DFT results

- rhombohedral potassium niobium oxide, biaxially strained by +1.6% in the (0001) plane: DFT (PBE) E<sub>strained</sub> − E<sub>unstrained</sub> 4.584 meV per atom, average in-plane stress (tensile positive) 3.581 GPa
- AuSbAsCl in P3m1: PBE+D3(BJ) average volume per atom 22.8 Å³/atom
- PbSnSTe in C2/m: HSE06 hybrid DFT calculated smallest valence-to-conduction band gap at the same k-point 0.500 eV
- RuCo5 in P-3m1, -3.6% biaxial strain in the (0001) plane: SevenNet-l3i5 (machine-learned potential) E<sub>strained</sub> − E<sub>unstrained</sub> 41.31 meV per atom, average in-plane stress (tensile positive) -15.49 GPa
- BaSrHf2O6 in R3m: rSCAN (remark: doubtful) average volume per atom 14.1 Å³/atom
- CoAgCu in #156, biaxially strained by -3% in the (0001) plane: DFT (PBEsol) density of states within about 0.4 eV of the Fermi energy 0.790 states/eV per atom, max. atomic spin moment m<sub>s</sub> 1.721 Bohr magnetons
- zinc-blende SiGe in F-43m: r2SCAN meta-GGA (remark: doubtful: it includes the strain energy of another functional's geometry) total-energy difference E − E_Cc 8.07 meV per atom
- Zn3Mg3N4 in P2/m: r2SCAN meta-GGA average volume per atom 12.0 Å³/atom
- Tl<sub>2</sub>TeCl<sub>6</sub> in #225, (001) biaxial strain, ε<sub>∥</sub> = +1.5%, ε<sub>⊥</sub> = 0: PW91 calculated smallest valence-to-conduction band gap at the same k-point 2.487 eV
- NbMnP in #62: DFT (PBEsol) density of states within about 0.4 eV of the Fermi energy 0.832 states/eV per atom, spin polarisation in the vicinity of the Fermi level -39.33 %, max. atomic spin moment m<sub>s</sub> 1.103 Bohr magnetons [measured: ordered moment = 1.2 μB (orthorhombic Pnma, for Mn, earlier magnetic structure determination)]
- InGa<sub>2</sub>AlO<sub>6</sub> in #146, +1.5% [0001] uniaxial strain: DFT (PBEsol) ⟨ε<sub>⊥</sub>⟩ -0.321 %
- Ba<sub>7</sub>CaHf<sub>8</sub>O<sub>24</sub> in #221: DFT (PBE) average volume per atom 14.8 Å³/atom